DFT results

Formula & Space group & System & measured & Theory & Remark & Result \\
\hline
CuAl2-type FeGe$_2$ & - & - & ordered moment 1 μB (for Fe, 4.2 K, approximate) & PBEsol+SOC & - & electronic DOS in a window of about ±0.2 eV centered on the Fermi energy 0.500 states/eV per atom; maximum local spin moment 1.337 μ_B; magnitude of the largest atomic orbital magnetic moment 0.022 μ_B \\
Ti$_8$AsP$_3$Sb$_4$ & I4/mmm, tetragonal & - & - & DFT-r2SCAN & - & electronic DOS in a window of about ±0.4 eV centered on the Fermi energy 0.622 states/eV per atom \\
Sr$_2$GeO$_2$S$_2$ & C2/m, monoclinic & - & - & DFT-PBEsol & - & atomic volume 18.1 Å^3/atom \\
Co$_2$PdCu$_2$ & C2/m, monoclinic & - & - & PET-OMat-S (machine-learned potential) & without LO-TO splitting & top zone-centre optical mode 250 cm⁻¹ \\
Zn$_4$HfGeO$_8$ & C2/m, monoclinic & - & - & DFT-r2SCAN & - & hole eff. mass (directional harmonic avg.) 1.917 m0; median of the energy distribution of optical transitions 9.744 eV \\
beta-berlinite (AlPO$_4$) & - & (0001)-plane biaxial strain: +2% & - & SevenNet-0 (machine-learned potential) & - & elastic strain energy 3.885 meV atom⁻¹; average in-plane stress (σ$_{xx}$ + σ$_{yy}$)/2 (tensile > 0) 2.162 GPa \\
SrAg2S2 & I4/mmm & - & - & optB88-vdW & - & heat of formation -1.03 eV/atom \\
C9H3BCl4F2N2 & P-1 & - & - & HISS & - & computed band gap E$_g$ 2.20 eV \\
beta-UCdO$_4$ & - & +2.4% [001] uniaxial strain & - & DFT-PBEsol & - & elastic strain energy 6.196 meV atom⁻¹; uniaxial tensile stress (negative in compression) 5.790 GPa \\
InBi & P2/m, monoclinic & P2/m ordering, 42% unlike pairs & InBi (P4/nmm): volume 29.88 Å³/atom (diffraction) & DFT-r2SCAN & - & atomic volume 30.2 Å^3/atom \\
ZnAsP & P3m1 & - & - & MACE-MPA-0 (machine-learned potential) & - & elastic tensor component C$_{44}$ 3.54 GPa; isotropic Poisson ratio (VRH) 0.412; polycrystalline P-wave velocity 3.551 km s⁻¹; transverse wave speed c$_T$ in a polycrystalline solid 1.371 km s⁻¹; Debye temperature from elastic wave velocities 176.7 K \\
pyrite-type SiO$_2$ & Pa$\bar{3}$, cubic & - & SiO2 (P3121): formation enthalpy -910.9 kJ/mol, or -3.147 eV/atom (298 K, Kubaschewski thermochemical tables) & DFT (LDA) & - & heat of formation -2.73 eV/atom \\
CoPd$_2$Ni$_3$GeSi$_5$ & Pmm2, orthorhombic & - & - & MACE-MPA-0 (machine-learned potential) & - & heat of formation -0.39 eV/atom \\
K2TeBrCl5 & I4mm & -2.4% uniaxial strain along [100] & - & DFT-HSE06 & - & computed direct gap E$_g$,dir 3.381 eV; elastic strain energy 0.651 meV atom⁻¹; uniaxial tensile stress (negative in compression) -0.431 GPa \\
GaAlPAs & Pmm2, orthorhombic & (001)-plane biaxial strain: -1% & - & evGW@r2SCAN & - & computed band gap E$_g$ 1.94 eV \\
Bi$_2$S$_2$Se & R$\bar{3}$m, rhombohedral & - & - & PET-OMAD-S+D3(BJ) (machine-learned potential) & - & bulk modulus K 46 GPa \\
rocksalt GaN & Fm$\bar{3}$m, cubic & (110)-plane biaxial strain: -0.75% & unstrained GaN (P63mc): volume 11.52 Å³/atom (diffraction) & DFT-r2SCAN & - & atomic volume 9.3 Å^3/atom \\
Sc$_3$Hf$_2$TaPt$_6$ & Cmmm, orthorhombic & - & - & DFT-r2SCAN & - & density 14.34 g/cm3; mean NN distance 2.754 Å; lattice constant a 4.579 Å; lattice parameter b 13.39 Å; lattice parameter c 6.960 Å; average Pt-site bond length (12 nearest neighbors) 2.964 Å \\
SnTiMoSe$_6$ & P3m1, trigonal & - & - & rVV10 & - & electronic DOS in a window of about ±0.2 eV centered on the Fermi energy 0.331 states/eV per atom \\
Ti6CuGa2 & P-62m & - & - & DFT-r2SCAN & - & atomic volume 16.1 Å^3/atom \\
MoSbF6 & P-3 & - & - & DFT-PBEsol & not the ground state & density 4.227 g/cm3; mean NN distance 2.091 Å; lattice constant a 5.543 Å; lattice parameter c 14.69 Å \\
Zn3STe2 & P1 & - & - & DFT-r2SCAN & - & heat of formation -0.49 eV/atom \\
C$_2$H$_8$ClN$_5$O & P$\bar{1}$, triclinic & - & - & optB86b-vdW & - & hole eff. mass (directional harmonic avg.) 3.721 m0 \\
HgZn3S3Te & R3m & - & - & DFT-r2SCAN & - & atomic volume 23.0 Å^3/atom \\